Computed values

rocksalt scandium(III) nitride (001) surface (space group Fm-3m, cubic), 4.5 Å slab / HSE06 / calculated band gap 1.53 eV; vs lab value: bulk ScN (Fm-3m): band gap 0.9 eV
WGeSi, (010) film, about 8 Å thick ({001} on the underlying tetragonal axes), with C for the outermost Ge / LDA / work function 4.84 eV
WHfO4 (100) surface (space group Pmn21, orthorhombic), 7.6 Å slab / PBE / surface energy 1.29 J/m2
YAl2Si2 (space group P-3m1, trigonal) / SevenNet-0 (machine-learned potential) / volume 20.2 Å³/atom; vs lab value: volume 20.06 Å³/atom (diffraction)
indium mononitride (InN), (10-10) slab, 12.2 Å slab / r2SCAN / calculated band gap 0.35 eV; vs lab value: bulk InN (P63mc): band gap 0.7 eV (approximate)
indium monophosphide (InP), (110) slab, 12.6 Å slab / PBE / ionization energy 5.19 eV; vs lab value: ionisation energy 5.69 eV ((110) face, photothreshold)
rutile chromium(IV) oxide (001) surface, 7.2 Å slab / PBEsol / calculated band gap 0.00 eV
AuIn2Sn2 (001) surface (space group C2/m, monoclinic), 12.7 Å slab / PBE / surface energy 0.33 J/m2